First-principles data

formula & space group & system & method & result & experimental value \\
\hline
Ni2TaSe3 & P21/m & - & r2SCAN+rVV10 & sliding energy barrier 2.59 meV/Å^2; barrier height for layer gliding (at the higher-barrier gap where there are two) 2.59 meV/Å^2 & - \\
MgGe64 & P-43m & - & r2SCAN+rVV10 & K0 65 GPa & - \\
ZrBa6O8 & I4/mmm & - & DFT-r2SCAN & enthalpy of formation -3.0 eV/atom & - \\
TlGaSe2 & I4/mcm & - & DFT-r2SCAN & volume 26 Å3/atom & volume = 26.01 Å³/atom (diffraction) \\
Si6O11(C4H10N2)(OH)2 & C2/c & - & r2SCAN+rVV10 & single-particle level of the hole polaron measured from the VBM 2.61 eV; EST (hole) 1.283 eV & - \\
MgZn2As2 & P-3m1 & (11-20) surface & HSE06, as a correction to r2SCAN+rVV10 & IP (HSE06) 4.51 eV; EA (HSE06) 3.75 eV & - \\
Al8CuSi7O28 & P1 & - & DFT-r2SCAN & crystal density 3.26 g/cm3; E_coh 6.19 eV/atom & - \\
BaGe2P2 & P42mc & - & an optimally tuned hybrid (PBE-based) & optimally tuned short-range exact-exchange fraction 18.0 %; spread of the Wannier function used for tuning 4.13 Å² & - \\
MoBa3O6 & P21/c & - & r2SCANh & computed band gap 3.4 eV & - \\
TaLaN3 & Imma & - & DFT-r2SCAN & magnetization M 0.2 μ_B/atom & - \\
(001)-oriented V7Ta3Si6 surface & Cm & - & DFT-r2SCAN & surface energy 2.7 J/m2 & - \\
Pd10Ba2H & Cmm2 & - & DFT-r2SCAN & magnetization M 0.0 μ_B/atom & - \\